[r2SCAN] Sn₂SSe, isolated sheet: lowest Γ-point phonon frequency excluding acoustic modes (imaginary reported as negative) = -87.84 1/cm
[PBEsol] magnesium zinc oxide (MgZn₃O₄) (P3m1): lowest Γ-point phonon frequency excluding acoustic modes (imaginary reported as negative) = 77.56 1/cm
[CHGNet 0.3.0+D3(BJ) (machine-learned potential)] CdI2-type hafnium diselenide, -1.5% equibiaxial strain in (0001): lowest Γ-point phonon frequency excluding acoustic modes (imaginary reported as negative) = 87.20 1/cm
[PBEsol] GeSi₃ (P3m1), +2.4% biaxial (0001) strain at constant perpendicular cell length: lowest Γ-point phonon frequency excluding acoustic modes (imaginary reported as negative) = 82.36 1/cm
[SevenNet-0 (machine-learned potential)] LiNbO3-type magnesium titanate (R3c): lowest Γ-point phonon frequency excluding acoustic modes (imaginary reported as negative) = 217.6 1/cm
[PET-OMAD-S (machine-learned potential)] MgZnO2 (R-3m), +2% uniaxial strain along [1-100]: lowest Γ-point phonon frequency excluding acoustic modes (imaginary reported as negative) = 147.2 1/cm
[PBE] wurtzite silicon carbide, external pressure of 5 GPa: lowest Γ-point phonon frequency excluding acoustic modes (imaginary reported as negative) = 256.5 1/cm, orientationally averaged electronic relative permittivity ε_r,∞ = 7.018 [experiment: SiC (P63mc) at ambient pressure: electronic permittivity = 6.84 (along c, long-wavelength limit of Cauchy fit to measured indices)]
[PBE] Sc₅N₄P (R3̄m): lowest Γ-point phonon frequency excluding acoustic modes (imaginary reported as negative) = 110.4 1/cm
[PBEsol] intermetallic Na₄CdTl₃ (P4̄m2): lowest Γ-point phonon frequency excluding acoustic modes (imaginary reported as negative) = 30.39 1/cm
[PBEsol] bismuth aluminum oxide (BiAlO₃) (P6₃/mmc): lowest Γ-point phonon frequency excluding acoustic modes (imaginary reported as negative) = 53.69 1/cm
[CHGNet 0.3.0 (machine-learned potential)] α′-Ag₃In, external pressure of 5 GPa: lowest Γ-point phonon frequency excluding acoustic modes (imaginary reported as negative) = 80.90 1/cm
[PBE] zirconium vanadium silicide (ZrVSi₂) (R3̄m): lowest Γ-point phonon frequency excluding acoustic modes (imaginary reported as negative) = 203.2 1/cm
[MACE-MPA-0 (machine-learned potential)] alpha-NiS (P63/mmc), +3.6% biaxial strain in the (0001) plane, other dimensions held: lowest Γ-point phonon frequency excluding acoustic modes (imaginary reported as negative) = 31.28 1/cm
[GFN1-xTB (tight binding)] fluorite-type CoSi2 (Fm-3m), at 6 GPa: lowest Γ-point phonon frequency excluding acoustic modes (imaginary reported as negative) = 340.5 1/cm
[r2SCAN+rVV10] AsPSe3 (C2/m): lowest Γ-point phonon frequency excluding acoustic modes (imaginary reported as negative) = 19.79 1/cm
[PBEsol] D022 niobium trialuminide (I4/mmm): lowest Γ-point phonon frequency excluding acoustic modes (imaginary reported as negative) = 174.2 1/cm
[PBEsol] germanium (Ge) (Ia3̄), external pressure of 2 GPa: lowest Γ-point phonon frequency excluding acoustic modes (imaginary reported as negative) = 68.92 1/cm
[PBE] ruthenium nickel silicide (RuNiSi₂) (P4/mmm), external pressure of 1.5 GPa: lowest Γ-point phonon frequency excluding acoustic modes (imaginary reported as negative) = 129.6 1/cm
[PBE] Ge₃As₄ (Fd3̄m): lowest Γ-point phonon frequency excluding acoustic modes (imaginary reported as negative) = -32.35 1/cm
[PBE] monoclinic aluminum niobate: lowest Γ-point phonon frequency excluding acoustic modes (imaginary reported as negative) = 118.9 1/cm
[r2SCAN] hcp aluminum, +4.5% shear, axes [11̄00] and [112̄0]: lowest Γ-point phonon frequency excluding acoustic modes (imaginary reported as negative) = 162.7 1/cm
[LDA] Mn₆ZnGeC₂ (P4/mmm): lowest Γ-point phonon frequency excluding acoustic modes (imaginary reported as negative) = 120.8 1/cm
[MACE-MPA-0 (machine-learned potential)] Ta₂Cr₂CN₃ (C2/m): lowest Γ-point phonon frequency excluding acoustic modes (imaginary reported as negative) = 89.85 1/cm
[PET-MAD-S 1.6 (machine-learned potential)] lead germanide (Pb₃Ge₅) (Cm): lowest Γ-point phonon frequency excluding acoustic modes (imaginary reported as negative) = 29.95 1/cm
[PET-MAD-S 1.6 (machine-learned potential)] Sn₃S₂Te (P3̄m1), at the lattice parameters of Pb₃S₂Te: lowest Γ-point phonon frequency excluding acoustic modes (imaginary reported as negative) = -101.9 1/cm
[revPBE] Al₂NP (R3m), +1.5% equibiaxial strain in (0001): lowest Γ-point phonon frequency excluding acoustic modes (imaginary reported as negative) = 153.1 1/cm
[SevenNet-0 (machine-learned potential)] Au5Ag6Al3 (P3m1): lowest Γ-point phonon frequency excluding acoustic modes (imaginary reported as negative) = 11.39 1/cm
[CHGNet 0.3.0+D3(BJ) (machine-learned potential)] indium gallium phosphide (InGaP₂) (P3m1), +3% shear, axes [112̄0] and [11̄00]: lowest Γ-point phonon frequency excluding acoustic modes (imaginary reported as negative) = 29.97 1/cm
[PBE] indium aluminum nitride (InAl₂N₃) (Immm), at the lattice parameters of GaAl₂N₃: lowest Γ-point phonon frequency excluding acoustic modes (imaginary reported as negative) = 162.8 1/cm
[PBE] barium magnesium phosphide (BaMg₂P₂) (P3̄m1), +2.4% biaxial (101̄0) strain at constant perpendicular cell length: lowest Γ-point phonon frequency excluding acoustic modes (imaginary reported as negative) = 85.94 1/cm
[PBE] Heusler Ni₂MnGe: lowest Γ-point phonon frequency excluding acoustic modes (imaginary reported as negative) = 131.2 1/cm
[MACE-MPA-0 (machine-learned potential)] Mg2In2O5 (P63/mmc): lowest Γ-point phonon frequency excluding acoustic modes (imaginary reported as negative) = 39.94 1/cm